First-principles data

Q: What does DFT (PBEsol) give for ordered Si0.5Ge0.5 (space group P6_3mc) (-1.5% biaxial strain in the (0001) plane) (remark: without LO-TO splitting)?
A: The highest Γ-point phonon frequency is 498 cm^-1.
When Si0.5Ge0.5 (diamond-type random alloy, Fd-3m) is measured, the highest zone-centre phonon is 490 cm⁻¹ (film, 300 K, Raman scattering).

Task: estimate the DFT (PBE) result for ordered Sn0.375Ge0.375Si0.25 (space group P3m1) (remark: without LO-TO splitting).
Answer: highest Γ-point phonon frequency 364 cm^-1

Q: What does rigid-ion Morse (force field) give for cuprite Cu2O (+1.5% biaxial strain in the (001) plane, other dimensions held) (remark: without LO-TO splitting)?
A: The highest Γ-point phonon frequency is 648 cm^-1.
Experimentally, unstrained Cu2O (cuprite, Pn-3m) has a highest zone-centre phonon of 605 cm⁻¹ (single crystal, infrared reflectance with Kramers-Kronig transformation).

Task: estimate the SCAN result for RhAl3 (space group Pm-3m) (remark: without LO-TO splitting).
Answer: highest Γ-point phonon frequency 354 cm^-1

Task: estimate the DFT (PBE) result for ordered Ca0.5Sr0.5HfO3 (space group Pmm2) (remark: without LO-TO splitting).
Answer: highest Γ-point phonon frequency 763 cm^-1

Q: What does DFT (PBE) give for HfH2 (space group I4/mmm) (on the lattice of TiH2) (remark: without LO-TO splitting)?
A: The highest Γ-point phonon frequency is 1594 cm^-1.

Task: estimate the DFT (PBEsol) result for 2H-CuGaO2 (space group P6_3/mmc) (+2% biaxial strain in the (0001) plane) (remark: without LO-TO splitting).
Answer: highest Γ-point phonon frequency 740 cm^-1
In experiments on unstrained CuGaO2 (rhombohedral delafossite, R-3m), the highest zone-centre phonon is 729 cm⁻¹ (Raman spectroscopy).

Q: What does PBE+D3(BJ) give for PdSO (space group R3m) (remark: without LO-TO splitting)?
A: The highest Γ-point phonon frequency is 448 cm^-1.

Q: What does DFT (LDA) give for MgS (space group F-43m) (remark: without LO-TO splitting)?
A: The highest Γ-point phonon frequency is 344 cm^-1.
In the lab, MgS (Fm-3m) shows a highest zone-centre phonon of 240 cm⁻¹ (infrared spectroscopy).

Q: What does PET-OMAD-S (machine-learned potential) give for NbMo (space group Cmmm) (+2.25% shear strain between [010] and [100]) (remark: without LO-TO splitting)?
A: The highest Γ-point phonon frequency is 236 cm^-1.

Q: What does DFT (PBEsol) give for CuP2 (space group P2_1/c) (+2.4% uniaxial strain along [010]) (remark: without LO-TO splitting)?
A: The highest Γ-point phonon frequency is 482 cm^-1.
When CuP2 (monoclinic, P21/c) is measured, the highest zone-centre phonon is 496 cm⁻¹ (film, 300 K, Raman).

Task: estimate the SevenNet-l3i5+D3(BJ) (machine-learned potential) result for Ge2CO2 (space group I-4m2) (+1% biaxial strain in the (001) plane, other dimensions held) (remark: doubtful: it relaxed to a cell whose proportions differ from the given one's by over 8%; without LO-TO splitting).
Answer: highest Γ-point phonon frequency 685 cm^-1